First-principles data

TaRh3 (R-3m) / r²SCAN / cell volume per atom: 14.4 Å3/atom [expt.: TaRh3 (Pm-3m): volume 14.38 Å³/atom (diffraction)]
CdPt5P (P4/mmm) / DFT-LDA / cell volume per atom: 15.2 Å3/atom
cesium hexafluoroaurate (R-3), biaxial ε∥ = -2%, (10-10) plane / SevenNet-l3i5 (machine-learned potential) / cell volume per atom: 18.9 Å3/atom
Co2ZnGe (Cmmm) / r²SCAN / cell volume per atom: 11.5 Å3/atom